First-principles data

With PET-OMat-S (machine-learned potential), we obtain for BaSr$_2$ZrAl$_2$O$_9$ [P-3m1] (-0.5% biaxial strain in the (0001) plane) an E(ε) − E(0) of 0.531 meV per atom and an average of the two in-plane principal stresses (tension taken as positive) of -1.349 GPa.
With PBEsol, we obtain for Ta$_2$VN$_3$ [P6$_3$/mmc] a lowest zone-center optical phonon frequency (negative if imaginary) of 76.16 cm⁻¹, a phonon-induced electrical resistivity parallel to the basal plane at 300 K of 38.73 micro-ohm cm, a phonon-limited resistivity along the c axis at 300 K of 48.05 micro-ohm cm, an electron-phonon mass enhancement parameter λ of 0.466 and an electron mean free path (EMFP) at 300 K of 4.690 nm.
With WC, we obtain for NbRu$_5$Si$_4$ [P4/mmm] a formation energy of -0.61 eV per atom.
With HSE06, we obtain for La$_2$CuSi [Pmmm] a formation energy of -0.38 eV per atom.
Calculations on HfNi$_2$Si$_2$ [I4/mmm] with HSE06 yield a volume of 13.3 Å³/atom.
With RS-DDH, we obtain for BaSrCa2P2O [I4mm] a calculated band gap of 1.65 eV.
Calculations on chalcopyrite ZnSnAs$_2$ with PBEsol yield a lowest zone-center optical phonon frequency (negative if imaginary) of 59.14 cm⁻¹.
With BLYP+D3(BJ), we obtain for CaBi$_2$O$_6$ [P-31m] (+0.5% biaxial strain in the (0001) plane) (remark: doubtful: it relaxed to a cell whose proportions differ from the given one's by over 8%) an E(ε) − E(0) of 0.447 meV per atom and an average of the two in-plane principal stresses (tension taken as positive) of 0.911 GPa.
With r2SCAN, we obtain for BeTe [F-43m] (-1.2% biaxial strain in the (110) plane) a calculated smallest valence-to-conduction band gap at the same k-point of 3.875 eV. As measured, unstrained BeTe (zinc blende, F-43m) has a smallest direct gap of 4.1 eV (300 K, optical reflection).
With rSCAN, we obtain for Cs$_2$AuI [Fm-3m] a formation energy of -1.06 eV per atom.
Calculations on In$_3$AlAs$_4$ [Pmm2] with MACE-MPA-0 (machine-learned potential) yield a formation energy of -0.29 eV per atom.
With LDA, we obtain for VAu4 [C2/m] a density of states within about 0.4 eV of the Fermi energy of 0.815 states/eV per atom and a maximum site-projected spin moment of 1.766 μ_B. Experimentally, VAu4 (I4/m) has an ordered moment of 1 μB (for V, pulsed-field magnetization).